Computed values

| crystal | symmetry | case | experiment | functional | remark | result |
|---|---|---|---|---|---|---|
| MoHfCN | P3m1 | Ti-for-Hf substitution, substitution level 1/9 | - | PBEsol | - | substitution energy -0.24 eV |
| AlIn$_2$BO$_6$ | R32 | - | - | PBE | - | low-frequency dielectric constant 20.3 |
| Sn2GeSi | R3m | (11-20) surface, 4.3 Å film, hydrogen-capped | - | LDA | doubtful: it includes the strain energy of another functional's geometry | surface formation energy with respect to the bulk and H$_2$ molecules 0.188 J m-2 |
| chalcopyrite silver aluminum selenide | - | Hg-for-Al substitution, substitution level 1/8 | - | MACE-MPA-0 (machine-learned potential) | - | substitution energy 1.93 eV |
| Ga$_2$In$_3$AlTe$_4$S$_4$ | Pm | neutral Ga antisite on the S site (site 2 of 4), 28-atom simulation cell | - | PBE | - | D(E) averaged from about 0.4 eV below to about 0.4 eV above E$_F$ 0.263 states/eV per atom |
| GaPN$_2$O(010) surface | Cm | 13.2 Å thick layer | - | PBEsol | - | surface energy 2.15 J m-2 |
| 2H-niobium diselenide | P6$_3$/mmc | - | - | rev-vdW-DF2 | - | D(E) averaged from about 0.2 eV below to about 0.2 eV above E$_F$ 0.933 states/eV per atom |
| B20 AlPt | P2$_1$3 | neutral interstitial N atom, 32-atom cell, chemical potentials of the pure elements | - | PBE | - | formation energy E$_f$ 2.75 eV |
| RuCo | P4/mmm | - | - | AM05 | - | D(E) averaged from about 0.4 eV below to about 0.4 eV above E$_F$ 1.524 states/eV per atom; spin polarisation in the vicinity of the Fermi level 2.48 %; largest local magnetic moment (spin contribution) 0.464 Bohr magnetons |
| cubic magnesium germanide | - | neutral vacant Mg site, 24-atom simulation cell | undoped Mg2Ge (Fm-3m): band gap = 0.55 eV (polycrystal, thermal gap, extrapolated to 0 K) | AM05 | - | calculated largest energy gap near the Fermi level 0.358 eV; calculated HOMO-LUMO energy gap ΔE$_{HL}$ 0.000 eV |
| CoNiGeSi | P21 | - | - | revPBE | - | calculated energy band gap 0.00 eV |
| MoWSe$_4$ | Pmma | freestanding sheet, 4L | - | PBE+D3(BJ) | - | hole effective mass (harmonic mean over directions) 0.857 m₀ |
| HfTa2C3 | I4/mmm | Zr substituting for Hf, 11.1% Zr | - | r2SCAN | - | D(E) averaged from about 0.4 eV below to about 0.4 eV above E$_F$ 0.284 states/eV per atom |
| Si$_5$GeN$_8$ | R$\bar{3}$m | - | - | rSCAN | doubtful: it includes the strain energy of another functional's geometry | E$_{mix}$ (ref. Ge$_3$N$_4$ and Si$_3$N$_4$, both Fd$\bar{3}$m) 33.20 meV per atom |
| Be$_2$K$_2$AsP | P$\bar{6}$m2 | neutral Be antisite on the As site, 24-atom simulation cell | - | HSE06 | doubtful: the moment doesn't fit the electron count, so bands are partly filled on this k-mesh | calculated HOMO-LUMO energy gap ΔE$_{HL}$ 0.000 eV; total spin moment per cell 1.5 Bohr magnetons; largest local magnetic moment (spin contribution) 0.213 Bohr magnetons |
| MoWO$_4$ | Cm | freestanding sheet, 3L | - | PBEsol+U | - | electron affinity (EA) 5.62 eV |
| AlGaO$_3$ | R32 | - | - | PBEsol | - | a 4.896 Å; cell length c 13.23 Å; calculated density 5.246 g/cm3; average nearest-neighbor distance ⟨d$_{NN}$⟩ 1.898 Å; average bond length from Ga to its 6 closest atoms 1.999 Å |
| marcasite-type ruthenium diantimonide | Pnnm | - | a = 5.951, b = 6.674, c = 3.179 Å (diffraction, on the paper's own axes) | PBE | - | a 6.019 Å; cell parameter along the b axis 6.743 Å; cell length c 3.223 Å |
| W | Im-3m | - | volume = 15.85 Å³/atom (diffraction) | PBEsol | - | V/N 15.7 Å3/atom |
| NiCo$_3$Si$_8$ | Cmmm | Ge-for-Si substitution (next to 2 Co and 2 Ni), dopant: Ge, 6.25% | - | PBEsol | - | a 7.551 Å; cell parameter along the b axis 10.68 Å; cell length c 3.774 Å; average distance from the impurity site to the 4 nearest atoms 2.343 Å; per-atom volume change ΔV/V$_0$ 0.958 % |
| HgCdSe$_2$ | P$\bar{4}$m2 | Sb-for-Hg substitution, (001)-oriented, in-plane biaxial strain of +0.5%, 1 of 8 sites doped | - | RPBE | - | calculated largest energy gap near the Fermi level 0.482 eV; calculated HOMO-LUMO energy gap ΔE$_{HL}$ 0.000 eV |
| ZrHf$_3$O$_8$ | P1 | P-for-O substitution (site 8 of 8), substitution level 1/16 | - | PBE | - | a 5.182 Å; cell parameter along the b axis 5.171 Å; cell length c 5.354 Å; average distance from the impurity site to the 3 nearest atoms 2.472 Å; per-atom volume change ΔV/V$_0$ 4.064 % |
| GeSi$_3$O$_8$ | Cmmm | In-for-Si substitution (site 2 of 2), substitution level 1/6 | - | PBE | - | substitution energy 6.24 eV |
| SnGe$_3$Si$_8$ | P3m1 | neutral vacant Ge site (site 2 of 3), 36-atom cell, chemical potentials of the pure elements | - | optB88-vdW | doubtful: it includes the strain energy of another functional's geometry | formation energy E$_f$ 2.44 eV |